DFT results

compound  symmetry  case  measured  theory  remark  result
β-silicon nitride  P6_3/m  C-on-N substitution (site 1 of 2), substitution level 1/16  -  r2SCAN+D4  -  total spin moment m_s of the cell 1 μ_B; maximum local spin moment 0.391 μ_B
AgCuAl2O4  P-6m2  -  -  DFT-PBE  -  volume per atom 10.9 Å3/atom
Cd2PI  P3m1  (11-20) surface, 8.7 Å film  -  PBE+D3(BJ)  -  ionization energy 5.27 eV
InGa3N4  P63mc  Ge substituting for Ga, 1 in 12  In0.25Ga0.75N (alloy, wurtzite, P63mc): band gap 2.71 eV (film, spectroscopic ellipsometry)  DFT-PBEsol  -  calculated largest spacing between adjacent energy levels near the Fermi level 0.946 eV; calculated energy of the lowest unoccupied state relative to the highest occupied state 0.000 eV
AlB4P5  Cm  neutral P vacancy (site 4 of 5), 30-atom cell  -  PW91  -  total spin moment m_s of the cell 1 μ_B; maximum local spin moment 0.144 μ_B
beta-manganese monoboride  -  (001) surface, 4.1 Å thick film  -  DFT-PBEsol  doubtful  γ_surf 3.42 J/m²
wolframite-type magnesium tungstate  -  (001) surface, 7.4 Å thick film  -  PET-MAD-S 1.6 (machine-learned potential)  -  γ_surf 1.31 J/m²
Na2BrF  P4/mmm  (110) surface, 11.2 Å thick film  -  HSE06@PBE  -  ionization energy 7.91 eV
RbInTe2  I4/mcm  -  -  DFT-PBEsol  -  volume per atom 35.1 Å3/atom
Li2AgSn2  -  slab cut parallel to the (001) plane, roughly 10 angstroms thick, using the ordered phase's crystallographic axes, outermost lithium atoms replaced by cadmium  -  DFT-PBEsol  doubtful  thickness d from the bottommost to the topmost atom 8.392 Å; first-neighbor distance from a substitutional site to the film's host atoms 2.834 Å
TaNbS2Se2  P-6m2  neutral Se vacancy, 24-atom cell  -  DFT (LDA)  doubtful  DOS near E_F (about ±0.4 eV) 0.525 states/eV per atom
spinel germanium nitride  -  O-on-N substitution, substitution level 1/16  -  PBE+D3(BJ)  doubtful: it includes the strain energy of another functional's geometry  energy of substitution -1.18 eV